First-principles data

Formula & Symmetry & System & Functional & Remark & Result & expt. \\
\hline
MnP-type iridium monosilicide & #62 & - & optB88-vdW & - & formation energy per atom -0.61 eV atom⁻¹ & formation enthalpy -127.6 kJ/mol (powder, high-temperature mixing calorimetry) \\
bixbyite-type thulium sesquisulfide & - & geometry optimized with r2SCAN & HISS & 4f levels left out & computed band gap E$_g$ 3.65 eV & Tm2S3 (cubic): band gap 2.43 eV \\
cuprous chromite (CuCrO$_2$) & #166 & - & optB88-vdW & - & Cr spin moment 2.33 μB & ordered moment 2.8 μB (for Cr, give or take 0.2, the largest moment of an elliptical helix, at 5 K, by neutron diffraction, on a single crystal) \\
andradite (Ca$_3$Fe$_2$Si$_3$O$_{12}$) & - & - & revPBE+D3 & - & elastic stiffness c33 254 GPa; elastic stiffness c44 73.9 GPa; elastic stiffness c66 73.9 GPa & C44 85 GPa (andradite, garnet, single crystal, 298 K, 96 mol% andradite) \\
Cs3As & P63cm & - & vdW-DF-cx & - & computed E$_g$^dir 0.16 eV & - \\
iodine chloride (ICl) & #14 & - & HSEsol & - & computed E$_g$^dir 2.98 eV & - \\
skutterudite iridium triarsenide & - & - & RPBE & - & cell parameter a 8.632 Å & a = 8.467 Å (skutterudite, 298 K) \\
Pd$_3$Pb & #221 & - & PBE0 & - & cell parameter a 4.065 Å & a = 4.035 Å (L1_2) \\